Simulation summary

Within SCAN, Cs3Ta2BiO9 (P-3m1) (remark: doubtful: it includes the strain energy of another functional's geometry) is found to have a formation energy of -2.11 eV per atom.
CdHgZn2S4 (R3m) was studied in GGA-PBEsol, where its bulk modulus equals 67 GPa.
Within r2SCAN+D4, Ca2NaRbP2 (P4mm) is found to have a volume of 30.6 Å³ per atom.
Ti2CuAl (Pmmm) was studied in HSE, where its calculated band gap equals 0.00 eV.
Within r²SCAN, RbLi2InBr6 (R-3) is found to have a hole mass (harmonic mean over directions) of 1.344 m_e and a highest zone-centre vibration of the computed cell of 272.3 cm⁻¹.
Within GGA-PBEsol, Mg2YFe2 (I4/mmm) is found to have a bulk modulus of 67 GPa.
Within WC, AuNaHPS4 (P1) (remark: doubtful) is found to have a mean electron effective mass of 1.24 electron masses.
Within HSE, Mo2Ta2CN (P-3m1) is found to have a bulk modulus of 287 GPa.
Within MACE-MPA-0 (machine-learned potential), Ga4InCuO8 (F-43m) is found to have a Poisson's ratio (Hill average) of 0.331, a longitudinal speed of sound in a polycrystal of 6.065 km/s, a transverse speed of sound in a polycrystal of 3.047 km/s and an elastic Debye temperature of 453.0 K.
Within MVS, Mg5SSeTe3 (R3m) is found to have a calculated band gap of 2.89 eV.
SrSnN (P4/nmm) was studied in GGA-PBEsol, where its lowest optical phonon at the zone centre (negative if imaginary) equals 76.71 cm⁻¹, its resistivity from phonons at 300 K (in the basal plane) equals 11.12 μΩ cm, its resistivity from phonons at 300 K (along c) equals 125.5 μΩ cm, its electron-phonon coupling constant λ equals 0.401 and its electrons' mean free path at 300 K equals 13.76 nm.
Within HSE, Zr2Ta2GeSi (P4mm) is found to have a density of states within about 0.2 eV of the Fermi level of 0.480 states/eV per atom.
Within HSE, GaTi3C2 MAX phase (remark: without LO-TO splitting) is found to have a highest zone-center phonon frequency of 692 cm⁻¹.
Within r2SCAN+D3(BJ)-ATM, CaS3 (calcium trisulfide) (Aea2) (biaxial ε_∥ = -0.75%, (001) plane) (remark: without LO-TO splitting) is found to have a highest zone-center phonon frequency of 497 cm⁻¹.
Within r²SCAN, Ag3As11 (Cm) (+1% biaxial strain in the (001) plane) (remark: without LO-TO splitting) is found to have a highest zone-center phonon frequency of 269 cm⁻¹.
Within PET-OMAD-S (machine-learned potential), SnAl2ZnN4 (I-4) is found to have an elastic constant C44 of 121.5 GPa, a Poisson's ratio (Hill average) of 0.285, a longitudinal speed of sound in a polycrystal of 7.381 km/s, a transverse speed of sound in a polycrystal of 4.046 km/s and an elastic Debye temperature of 589.2 K.
CuKCs2F6 (Fm-3m) (biaxial ε_∥ = -0.8%, (111) plane) was studied in HSE12, where its lowest optical phonon at the zone centre (negative if imaginary) equals 64.12 cm⁻¹.
Within r²SCAN, AlNi4Ru2Ge5 (I4/mmm) is found to have a density of 8.992 g/cm³, a mean distance to the nearest neighbour of 2.525 Å, a lattice constant a of 4.230 Å, a lattice constant c of 17.07 Å, a mean distance from Al to its 14 nearest neighbours of 2.688 Å and a mean distance from Ge to its 14 nearest neighbours of 2.724 Å.
ScPS2Se2 (C2) was studied in PET-OMat-S+D3(BJ) (machine-learned potential), where its volume equals 23.5 Å³ per atom.
RuDyAsO (P4/nmm) was studied in GGA-PBEsol, where its density of states within about 0.2 eV of the Fermi level equals 2.036 states/eV per atom, its spin polarisation near the Fermi level equals -87.59 % and its largest spin moment on one atom equals 4.737 μB. As measured, RuDyAsO (Pmmn) has an ordered moment of 7.6 μB (polycrystal, for Dy, 1.5 K, neutron powder diffraction).
NbTiPb2O6 (P4/mmm) (biaxial ε_∥ = +1%, (001) plane) was studied in HISS, where its density of states within about 0.2 eV of the Fermi level equals 0.203 states/eV per atom, its energy relative to the unstrained cell equals 3.042 meV/atom and its mean in-plane stress, positive in tension equals 3.878 GPa.
SnCaSeO6 (P312) was studied in r²SCAN, where its volume equals 12.6 Å³ per atom.
B20 AlPd was studied in vdW-DF-cx, where its volume equals 14.4 Å³ per atom.
Within GGA-PBEsol, GaNb (Cmcm) (remark: without LO-TO splitting) is found to have a highest zone-center phonon frequency of 304 cm⁻¹.
Y2InScN4 (C2/m) was studied in B3PW91, where its calculated smallest direct gap equals 2.799 eV.
Within GGA-PBEsol, Ga3AlC2O2 (Fmm2) (remark: doubtful) is found to have a static dielectric constant of 13.6.
Within GGA-PBEsol, TaNaCs2Se4 (I-42m) is found to have a mean electronic relative permittivity of 4.469, a long-wavelength refractive index (mean over directions) of 2.114 and a birefringence (extraordinary less ordinary index) of -0.031.
Within PET-OMat-S (machine-learned potential), Rh3Ca2 (Immm) (remark: without LO-TO splitting) is found to have a highest zone-center phonon frequency of 234 cm⁻¹.
CuY4La (P4/mmm) (constrained to the LaY4Ag lattice) was studied in GGA-PBEsol, where its mean distance to the nearest neighbour equals 3.295 Å and its mean distance from the Cu site to its 8 nearest neighbours equals 3.013 Å.
LiIn3P2Se2 (P-4m2) was studied in OFR2, where its calculated smallest direct gap equals 1.077 eV.
ZnCuAgGeTe4 (I-4) (biaxially strained by +1.5% in the (001) plane, cell otherwise fixed) was studied in MACE-MPA-0 (machine-learned potential) (remark: without LO-TO splitting), where its highest zone-center phonon frequency equals 184 cm⁻¹.
Ti3Mo (P4/nmm) was studied in HSE12+SOC, where its volume equals 16.8 Å³ per atom.